| Compound | Space group | Case | Functional | Result | lab value |
|---|---|---|---|---|---|
| rhombohedral SbGaSeTe₂ | R3m | - | r²SCAN+D3(BJ) | lattice parameter a 4.058 Å; lattice constant c 29.58 Å; theoretical density 6.209 g/cm^3; mean NN distance 2.835 Å; distance from antimony to the closest atom in its first coordination shell 2.942 Å; largest Sb–ligand distance in the first coordination shell 2.971 Å | - |
| orthorhombic CSe₂ | Cmce | - | r²SCAN+rVV10 | lattice parameter a 6.566 Å; lattice parameter b 5.814 Å; lattice constant c 8.885 Å; theoretical density 3.328 g/cm^3; mean NN distance 1.694 Å; distance from carbon to the closest atom in its first coordination shell 1.694 Å | - |
| CaSn2S3 | P-3m1 | at 1.5 GPa | DFT-HSE06 | lattice parameter a 4.060 Å; lattice constant c 10.03 Å; theoretical density 4.336 g/cm^3; mean NN distance 2.863 Å; distance from calcium to the closest atom in its first coordination shell 2.840 Å; largest Ca–ligand distance in the first coordination shell 2.840 Å | - |
| tetragonal YC₂ | - | +2% uniaxial deformation along [110] | DFT-r2SCAN | lattice parameter a 3.705 Å; lattice constant c 6.181 Å; theoretical density 4.423 g/cm^3; mean NN distance 1.677 Å; distance from yttrium to the closest atom in its first coordination shell 2.444 Å; largest Y–ligand distance in the first coordination shell 2.729 Å | unstrained YC2 (I4/mmm): a = 3.664, c = 6.169 Å (diffraction); unstrained YC2 (tetragonal, I4/mmm): density = 4.53 g/cm³ (theoretical) |
| zinc-blende MnTe | - | - | DFT-PBEsol | lattice parameter a 6.242 Å; theoretical density 4.986 g/cm^3; mean NN distance 2.703 Å; distance from tellurium to the closest atom in its first coordination shell 2.703 Å; largest Te–ligand distance in the first coordination shell 2.703 Å | a = 6.338 Å (α, zinc blende, 298 K); MnTe (hexagonal, P63/mmc): density = 6 g/cm³ (298 K) |
| CoNiCuAl2 | P3m1 | at 3 GPa | DFT-r2SCAN | lattice parameter a 3.899 Å; lattice constant c 4.824 Å; theoretical density 6.147 g/cm^3; mean NN distance 2.362 Å; distance from copper to the closest atom in its first coordination shell 2.398 Å; largest Cu–ligand distance in the first coordination shell 2.771 Å | - |
| orthorhombic tantalum tungsten nitride Ta₂W₃N₅ | Amm2 | 2.5 GPa | DFT-r2SCAN | lattice parameter a 2.883 Å; lattice parameter b 2.883 Å; lattice constant c 25.04 Å; theoretical density 15.70 g/cm^3; mean NN distance 2.196 Å; distance from tungsten to the closest atom in its first coordination shell 2.182 Å | - |
| trigonal niobium molybdenum chromium nitride NbMo₂CrN₄ | P3m1 | ordering with P3m1 symmetry, 9% of pairs unlike | DFT-r2SCAN | lattice parameter a 2.844 Å; lattice constant c 11.13 Å; theoretical density 8.366 g/cm^3; mean NN distance 2.132 Å | - |
| L12 TiIr3 | Pm-3m | at 6 GPa | DFT-r2SCAN | lattice parameter a 3.828 Å; theoretical density 18.49 g/cm^3; mean NN distance 2.707 Å; distance from iridium to the closest atom in its first coordination shell 2.707 Å; largest Ir–ligand distance in the first coordination shell 2.707 Å; change in cell volume -1.789 % | TiIr3 (AuCu3 type, Pm-3m) at ambient pressure: a = 3.85 Å |
| Magnéli phase Ti₉O₁₇ | - | -2% biaxial strain parallel to (010) | DFT-r2SCAN | lattice parameter a 5.406 Å; lattice parameter b 7.188 Å; lattice constant c 14.44 Å; theoretical density 4.393 g/cm^3; mean NN distance 1.898 Å; distance from oxygen to the closest atom in its first coordination shell 1.821 Å | Ti9O17 (P-1): a = 5.524 Å (X-ray diffraction, on the paper's own axes) |
| orthorhombic N | C222₁ | 1.5 GPa | HSE06+D3 | lattice parameter a 3.816 Å; lattice parameter b 5.830 Å; lattice constant c 6.248 Å; theoretical density 1.339 g/cm^3; mean NN distance 1.101 Å; distance from nitrogen to the closest atom in its first coordination shell 1.101 Å | N2 (α, cubic, Pa-3) at ambient pressure: density = 1.02 g/cm³ (X-ray) |
| AlB2-type TaB2 | P6/mmm | - | DFT-r2SCAN | lattice parameter a 3.094 Å; lattice constant c 3.308 Å; theoretical density 12.27 g/cm^3; mean NN distance 2.002 Å; distance from tantalum to the closest atom in its first coordination shell 2.434 Å; largest Ta–ligand distance in the first coordination shell 2.434 Å | a = 3.098, c = 3.227 Å, density = 12.38 g/cm³ |
| tetragonal francium nickel hydride Fr₂NiH₄ | I4/mmm | 3 GPa | DFT-HSE06 | lattice parameter a 5.905 Å; lattice constant c 8.298 Å; theoretical density 5.839 g/cm^3; mean NN distance 1.945 Å; distance from francium to the closest atom in its first coordination shell 2.997 Å; largest Fr–ligand distance in the first coordination shell 2.997 Å | - |
| monoclinic hafnium tin sulfide HfSnS₄ | C2/m | +3% biaxial strain parallel to (100) | HSE06+D3 | lattice parameter a 13.50 Å; lattice parameter b 3.731 Å; lattice constant c 6.541 Å; theoretical density 4.850 g/cm^3; mean NN distance 2.559 Å; distance from tin to the closest atom in its first coordination shell 2.565 Å | - |
| rhombohedral Rb₄BeAsP | R3m | - | DFT-HSE06 | lattice parameter a 5.891 Å; lattice constant c 26.28 Å; theoretical density 2.880 g/cm^3; mean NN distance 2.860 Å | - |
| LaZnAl | P63mc | - | DFT-r2SCAN | lattice parameter a 4.612 Å; lattice constant c 7.772 Å; theoretical density 5.364 g/cm^3; mean NN distance 2.849 Å; distance from zinc to the closest atom in its first coordination shell 2.708 Å; largest Zn–ligand distance in the first coordination shell 2.708 Å | - |
| Ru3Co2 | I4/mmm | - | DFT-PBEsol | lattice parameter a 2.615 Å; lattice constant c 17.79 Å; theoretical density 11.49 g/cm^3; mean NN distance 2.514 Å; distance from cobalt to the closest atom in its first coordination shell 2.435 Å; largest Co–ligand distance in the first coordination shell 2.615 Å | - |
| LaSb | P4/mmm | - | DFT-PBEsol | lattice parameter a 3.880 Å; lattice constant c 3.947 Å; theoretical density 7.284 g/cm^3; mean NN distance 3.380 Å; smallest separation between any lanthanum atom and another atom 3.380 Å | - |
| LiAgGa2Se4 | I-4 | - | DFT-HSE06 | lattice parameter a 5.956 Å; lattice constant c 10.95 Å; theoretical density 4.874 g/cm^3; mean NN distance 2.468 Å | - |
| monoclinic lanthanum bismuth telluride La₄Bi₃Te | P2/c | - | DFT-r2SCAN | lattice parameter a 8.105 Å; lattice parameter b 9.366 Å; lattice constant c 8.110 Å; theoretical density 7.498 g/cm^3; mean NN distance 3.295 Å; β (conventional cell) 109.5 degrees | - |
| monoclinic intermetallic Co₈Pt₃ | C2/m | - | DFT-PBEsol | lattice parameter a 8.077 Å; lattice parameter b 3.606 Å; lattice constant c 9.258 Å; theoretical density 13.51 g/cm^3; mean NN distance 2.525 Å; β (conventional cell) 105.6 degrees | - |
| monoclinic palladium niobium sulfide PdNb₂S₆ | C2/m | 1.5 GPa | r²SCAN+D3(BJ) | lattice parameter a 11.51 Å; lattice parameter b 3.259 Å; lattice constant c 9.815 Å; theoretical density 4.805 g/cm^3; mean NN distance 2.393 Å; distance from sulfur to the closest atom in its first coordination shell 2.321 Å | - |
| tetragonal intermetallic Hf₈NiCo₃ | P4/mmm | +0.75% biaxial strain parallel to (001) | DFT-r2SCAN | lattice parameter a 3.191 Å; lattice constant c 21.09 Å; theoretical density 12.86 g/cm^3; mean NN distance 2.760 Å; distance from hafnium to the closest atom in its first coordination shell 2.745 Å; largest Hf–ligand distance in the first coordination shell 3.193 Å | - |
| AlGaP2Te4Se4 | P1 | +0.5% uniaxial strain along [100] | DFT-HSE06 | lattice parameter a 6.585 Å; lattice parameter b 6.581 Å; lattice constant c 8.629 Å; theoretical density 4.406 g/cm^3; mean NN distance 2.337 Å; distance from selenium to the closest atom in its first coordination shell 2.215 Å | - |